Computed values

r2SCAN+rVV10 gives Ca1 O1 (P63/mmc) a volume of 16.2 Å³ per atom. In experiments on Ca1 O1 (Fm-3m), the volume is 13.91 Å³/atom (diffraction).
r2SCAN meta-GGA predicts that rock-salt SrO has a formation energy of -2.98 eV per atom. When it is measured, the formation enthalpy is -592 kJ/mol (NaCl type, 298 K).
r2SCAN+U predicts that Cu1 Mn2 O8 P2 (P-1) has a formation energy of -2.23 eV per atom.
r2SCAN meta-GGA predicts that double perovskite Ba2CaTeO6 has a calculated band gap of 4.17 eV.
r2SCAN meta-GGA predicts that C2 V1 W2 (R-3m) has a volume of 11.0 Å³ per atom.
perturbation theory (r2SCAN) predicts that Ruddlesden-Popper Ba2PbO4 (I4/mmm) has an electronic permittivity, as AMSET was given it of 4.6.
Boltzmann equation in the hybrid HSE06 gives Ge3P4 (P-43m) (temperature: 300) a mean lattice thermal conductivity at 300 K by the Boltzmann equation in HSE06 of 24.67 W/(m K), a lattice thermal conductivity in its worst direction at 300 K by the Boltzmann equation in HSE06 of 24.67 W/(m K), a ratio of the best direction's lattice thermal conductivity to the worst's at 300 K by the Boltzmann equation in HSE06 of 1.00, a mean width of the phonons, as a share of their frequency, at 300 K by the Boltzmann equation in HSE06 of 0.28 % and a share of the lattice thermal conductivity that is tunnelling between modes at 300 K by the Boltzmann equation in HSE06 of 0.54 %.
r2SCAN meta-GGA gives As1 Sc4 Se2 (Cmcm) a formation energy of -1.45 eV per atom.
r2SCAN meta-GGA gives LaHg6 (P4/mmm) a formation energy of -0.29 eV per atom.
r2SCAN meta-GGA predicts that Cd6 O8 Rh1 (Fm-3m) has a net magnetic moment of 0.07 μB per atom.
Boltzmann equation in r2SCAN predicts that BaZnOSe (Cmcm) (temperature: 300) has a mean lattice thermal conductivity in r2SCAN at 300 K of 2.2 W/(m K), a lattice thermal conductivity in its worst direction at 300 K by the Boltzmann equation in r2SCAN of 1.50 W/(m K), a ratio of the best direction's lattice thermal conductivity to the worst's at 300 K by the Boltzmann equation in r2SCAN of 1.99, a mean width of the phonons, as a share of their frequency, at 300 K by the Boltzmann equation in r2SCAN of 4.51 % and a share of the lattice thermal conductivity that is tunnelling between modes at 300 K by the Boltzmann equation in r2SCAN of 10.12 %.
the RPA on the rivals' mixture (on r2SCAN's orbitals) gives Be1 O2 Zn1 (Pna21) an energy above the rivals' mixture by the RPA of 31 meV per atom.
r2SCAN meta-GGA predicts that a (100)-oriented surface of Al2 Au5 Cd1 (Immm) has a surface energy of 0.84 J/m².
DD-r2SCANH with spin-orbit coupling gives Ca4 Hg1 Se5 (R3m) a calculated band gap of 1.69 eV.
r2SCAN meta-GGA gives Ba1 Cd2 O3 (Imm2) a formation energy of -1.77 eV per atom.
r2SCAN+rVV10 with independent particles and HSE06's gap, at long wavelengths predicts that Al2SbAs (I-42d) has a long-wave birefringence by independent particles of 0.005 and a long-wave refractive index by independent particles of 3.02.